Hf<sub>3</sub>Ta<sub>3</sub>Al<sub>6</sub>C<sub>10</sub> (space group P-3m1) / DFT (PBEsol) / density of electronic states g(E) within roughly 0.4 eV on either side of the Fermi level: 0.172 states/eV per atom
Bi<sub>2</sub>Te<sub>2</sub>S (space group R-3m) / HSE06 hybrid DFT / calculated electronic band gap: 0.49 eV; vs lab value: band gap = 0.22 eV (polycrystal, from the Seebeck coefficient against temperature)
Ga<sub>4</sub>C (space group P-43m), at 8 GPa / r2SCAN meta-GGA / volume per atom: 14.5 Å³ per atom
LiSbS<sub>3</sub> (space group R3c) / DFT (PBE) / density: 3.612 g/cm^3 / avg. NN distance r<sub>NN</sub>: 2.505 angstrom / a: 6.440 angstrom / c-axis lattice parameter: 17.27 angstrom / avg. NN distance at the Sb site (3 neighbors): 2.493 angstrom
B<sub>2</sub>AsSb (space group P-4m2), -1% biaxial strain in the (001) plane / WC / volume per atom: 15.8 Å³ per atom
BaSrHfZrO<sub>6</sub> (space group Pmmm) / MACE-MPA-0 (machine-learned potential) / formation energy from the elements: -3.44 eV per atom
In<sub>2</sub>Ga<sub>2</sub>PSbAs<sub>2</sub> (space group C2) / SCAN (remark: doubtful: the gap is so narrow that the bands may be crossed or inverted) / calculated minimum direct band gap: 0.016 eV
Ga<sub>2</sub>AlP<sub>3</sub> (space group Cmc2<sub>1</sub>), +2.4% biaxial strain in the (100) plane / DFT (PBEsol) / d<sub>max</sub> from Ga to its first coordination shell: 2.409 angstrom / out-of-plane strain normal to (100): -1.264 %